Simulation summary

Sn2Ca6NCl(1 1 1) surface [Fm-3m, #225] by DFT-r2SCAN (remark: may be polar) => surface energy 0.69 J/m²
Al7Cu2Y3 [R-3m, #166] by DFT-r2SCAN => shear modulus G 72 GPa, elastic modulus (E) 172 GPa
Li2AuPO4 [Pmn21] by r2SCAN, without spin-orbit coupling, over all directions => average electron effective mass 0.55 m0
MnCo [Pm-3m] by DFT-r2SCAN => D_calc 8.25 g/cm³, energy relative to competing phases 71 meV/atom, cohesive energy E_c 4.10 eV/atom, total DOS at the Fermi energy 0.74 per eV per atom
Al6As4O15 [C2/c, #15] by DFT-HSE06 => calculated minimum vertical gap between the valence and conduction bands 5.29 eV
Ti3PbO7 [P2_1/m, #11] by DFT-HSE06 => volume 14.6 Å3/atom
C [Fd-3m] by DFT-r2SCAN => volume 5.6 Å3/atom [experimental value: volume = 5.67 Å³/atom (323 K, diffraction)]
CoNiO2 [R-3m, #166] by r2SCAN+U => volume 9.4 Å3/atom
G-type Nd2Si2O7 by DFT-r2SCAN (remark: 4f moments left out) => net spin moment 0.00 μ_B/atom
C2H4B7N7 [Pm, #6] by DFT-HSE06 => calculated energy gap 5.62 eV
IrO2 [Pbcn, #60] by DFT-PBEsol => net spin moment 0.00 μ_B/atom
NbTaCa2O4F2 [Pma2, #28] by DFT-r2SCAN => calculated energy gap 1.71 eV
InCs6O3 [C2/m, #12] by r2SCAN+rVV10 => volume 54.7 Å3/atom
Bi2SrLi2Na2 [R-3m, #166] by HSE06+D3 => calculated energy gap 1.12 eV
Al2ZnMo [I4/mmm, #139] by DFT-r2SCAN => room-temperature resistivity 14.0 μΩ-cm
CaLa2Th(BO3)4 [P-1], temperature: 300 by Boltzmann equation in r2SCAN => orientation-averaged phonon thermal conductivity at room temperature from r²SCAN Boltzmann transport calculations 1.74 W m⁻¹ K⁻¹, lattice thermal conductivity along the least conductive direction at room temperature (BTE, r2SCAN) 1.56 W m⁻¹ K⁻¹, anisotropy factor κ_lat(max)/κ_lat(min) at room temperature from the BTE with the r2SCAN meta-GGA 1.20, r2SCAN average phonon linewidth-to-frequency ratio at room temperature 3.6 %, off-diagonal share of the lattice thermal conductivity at room temperature from r2SCAN Boltzmann transport 28.56 %
SiPF7 [P1] by r2SCAN+rVV10 => D_calc 2.34 g/cm³, energy relative to competing phases 23 meV/atom, cohesive energy E_c 4.62 eV/atom
ReP3 [Pnma, #62] by DFT-r2SCAN => calculated energy gap 0.24 eV
BaC6F [P63/mmc], (0001) surface by DFT-r2SCAN => surface energy 0.29 J/m²
CoFeB(2 1 0) surface [Fmmm, #69] by DFT-r2SCAN => surface energy 2.83 J/m²
Ga2MgTe4 [P-42m, #111] by r2SCAN+rVV10 => shear modulus G 17 GPa, elastic modulus (E) 44 GPa
Al2CoHf(1 3 0) surface [Cmcm, #63], non-spin-polarized by DFT-r2SCAN => surface energy 2.11 J/m²
Ni7O10 [P2/m, #10] by r2SCAN+U => shear modulus G 76 GPa, elastic modulus (E) 188 GPa
Ta6O(1 1 -1) surface [C2/c, #15] by DFT-r2SCAN => work function 3.91 eV
LaRbSiO4 [P2_12_12_1, #19], temperature: 300 by DFT-r2SCAN => κ_L along the highest-κ direction at room temperature (r2SCAN, BTE) 2.34 W m⁻¹ K⁻¹, Tr(κ_L)/3 of the isotopically pure material at room temperature (BTE, r2SCAN functional) 2.09 W m⁻¹ K⁻¹, τ_4ph⁻¹/τ_tot⁻¹ for heat-carrying modes (r2SCAN-BTE, T = 300 K) 6.0 %, mean free path above which phonons carry half of the heat at room temperature (Boltzmann transport, r²SCAN) 17.3 nm, lattice thermal conductivity along the a axis at room temperature from the Boltzmann transport equation with r2SCAN 2.01 W m⁻¹ K⁻¹, b-axis lattice thermal conductivity at room temperature from the Boltzmann transport equation with r2SCAN 2.34 W m⁻¹ K⁻¹
Bi6PbO12 [P-1, #2], temperature: 300 by DFT-r2SCAN => κ_ph ∥ c (300 K, BTE, r2SCAN) 1.02 W m⁻¹ K⁻¹
WTi3 [P6_3/mmc, #194] by DFT-r2SCAN => volume 16.7 Å3/atom
MoZnO4 [P2/c, #13] by DFT-HSE06 => calculated minimum vertical gap between the valence and conduction bands 3.57 eV, calculated E_gap with SO coupling 3.56 eV [experimental value: optical gap = 3.17 eV (at an unstated temperature, by optical absorption, on a powder of microcrystals), band gap = 3.22 eV (wolframite)]
ZnV3C2 [P6_3/mmc, #194] by DFT-r2SCAN => spin polarization of the current (negative for minority spin) 0.00 %, ħω_p (minimum over directions) 1.80 eV, max. eigenvalue of the ω_p tensor 2.84 eV, ρ × λ 19.3 10⁻¹⁶ Ω m², ρλ figure of merit along the optimum axis 15.7 10⁻¹⁶ Ω m², ρ × λ (worst-case axis) 35.3 10⁻¹⁶ Ω m²
Mn4Sr3BaO12 [P-6m2, #187] by r2SCAN+U => net spin moment 0.00 μ_B/atom
Sc3ON(11-23) surface [R-3, #148] by DFT-r2SCAN => surface energy 1.16 J/m²
PtBaSe3 [P6_3/mmc, #194] by r2SCAN+rVV10 => E_f -1.10 eV/atom